Simulation summary

formula & space group & case & theory & result & expt. \\
\hline
YScAl$_2$O$_6$ & P2$_1$/c & - & GGA-PBEsol & mass density 4.174 g cm⁻³; average nearest-neighbour interatomic distance 1.843 Å; a-axis length 5.166 Å; b 5.194 Å; unit-cell edge length c 9.742 Å; lattice parameter β (conventional cell) 120.2 degrees & - \\
C15 LuRh$_2$ & Fd$\bar{3}$m & - & GGA-PBEsol & mass density 12.62 g cm⁻³; average nearest-neighbour interatomic distance 2.757 Å; a-axis length 7.373 Å; mean distance between the lutetium site and the 16 closest atoms 3.091 Å & a = 7.412 Å (C15 Cu2Mg type) \\
vacancy-ordered double perovskite Cs2SnCl6 & Fm-3m & +2% biaxial strain in the (001) plane & GGA-PBE & mass density 3.141 g cm⁻³; average nearest-neighbour interatomic distance 2.773 Å; d$_{min}$(Cs–first shell) 3.807 Å; first-shell Cs bond distance (max.) 3.875 Å; lattice strain Δd/d$_0$ of the (001) planes -1.874 % & - \\
Al & I4/mmm & - & GGA-PBE & mass density 2.628 g cm⁻³; average nearest-neighbour interatomic distance 2.795 Å; a-axis length 3.492 Å; unit-cell edge length c 2.795 Å; shortest distance between aluminum and a neighbouring atom 2.795 Å & Al (cubic, Fm-3m): density = 2.7 g/cm³ (293 K) \\
Li$_4$Ag$_2$ZnSn & R3m & - & GGA-PBEsol & mass density 5.557 g cm⁻³; average nearest-neighbour interatomic distance 2.697 Å; a-axis length 4.488 Å; unit-cell edge length c 21.97 Å; mean distance between the tin site and the 8 closest atoms 2.792 Å & - \\
WNbCN & I$\bar{4}$m2 & - & GGA-PBEsol & mass density 12.08 g cm⁻³; average nearest-neighbour interatomic distance 2.168 Å; a-axis length 4.364 Å; unit-cell edge length c 8.742 Å; mean distance between the niobium site and the 6 closest atoms 2.191 Å & - \\
Sc$_2$Ga$_2$AlN$_5$ & C2/m & - & r²SCAN & mass density 5.369 g cm⁻³; average nearest-neighbour interatomic distance 2.066 Å; a-axis length 10.12 Å; b 3.083 Å; unit-cell edge length c 7.488 Å; lattice parameter β (conventional cell) 120.3 degrees & - \\
LaLuO3 & P3m1 & - & GGA-PBE & mass density 8.168 g cm⁻³; a-axis length 3.764 Å; unit-cell edge length c 5.996 Å; mean distance between the lutetium site and the 4 closest atoms 2.186 Å & - \\
Fe$_6$SnGeC$_2$ & P4/mmm & - & GGA-PBEsol & mass density 8.739 g cm⁻³; average nearest-neighbour interatomic distance 2.018 Å; a-axis length 3.738 Å; unit-cell edge length c 7.484 Å; mean distance between the iron site and the 2 closest atoms 1.871 Å & - \\
fluorite-type BaCl$_2$ & - & uniaxial strain ε = +1% along [001] & GGA-PBEsol & mass density 3.628 g cm⁻³; average nearest-neighbour interatomic distance 3.140 Å; d$_{min}$(Cl–first shell) 3.140 Å; first-shell Cl bond distance (max.) 3.140 Å; average lateral strain -0.282 % & unstrained BaCl2 (Pnma): density = 3.9 g/cm³ (given as relative density) \\
tistarite (Ti$_2$O$_3$) & - & - & GGA-PBEsol & mass density 4.702 g cm⁻³; average nearest-neighbour interatomic distance 1.997 Å; a-axis length 5.036 Å; unit-cell edge length c 13.87 Å; mean distance between the titanium site and the 6 closest atoms 2.025 Å & density = 4486 kg/m³ (corundum type), a = 5.149, c = 13.642 Å (corundum, 298 K) \\
TiNi & P$\bar{6}$m2 & - & GGA-PBE & mass density 6.416 g cm⁻³; average nearest-neighbour interatomic distance 2.597 Å; a-axis length 2.799 Å; unit-cell edge length c 4.065 Å; mean distance between the nickel site and the 12 closest atoms 2.698 Å & TiNi (high-temperature phase, Pm-3m): density = 6.45 g/cm³ (Nitinol, near-equiatomic) \\
MoReS$_4$ & P$\bar{6}$m2 & - & rev-vdW-DF2 & mass density 6.433 g cm⁻³; average nearest-neighbour interatomic distance 2.409 Å; a-axis length 3.176 Å; unit-cell edge length c 12.13 Å; mean distance between the sulfur site and the 3 closest atoms 2.409 Å & - \\
VMoN$_2$ & P$\bar{3}$m1 & - & GGA-PBE & mass density 7.753 g cm⁻³; average nearest-neighbour interatomic distance 2.098 Å; a-axis length 2.808 Å; unit-cell edge length c 5.484 Å; mean distance between the vanadium site and the 6 closest atoms 2.072 Å & - \\
ZrTe & P-6m2 & - & GGA-PBEsol & mass density 7.842 g cm⁻³; average nearest-neighbour interatomic distance 2.887 Å; a-axis length 3.730 Å; unit-cell edge length c 3.845 Å; shortest distance between zirconium and a neighbouring atom 2.887 Å & a = 3.764, c = 3.86 Å (295 K, powder X-ray diffraction) \\
AgSi4 & Fmmm & - & GGA-PBEsol & mass density 4.217 g cm⁻³; average nearest-neighbour interatomic distance 2.400 Å; a-axis length 4.957 Å; b 6.055 Å; unit-cell edge length c 11.56 Å; mean distance between the silver site and the 8 closest atoms 2.891 Å & - \\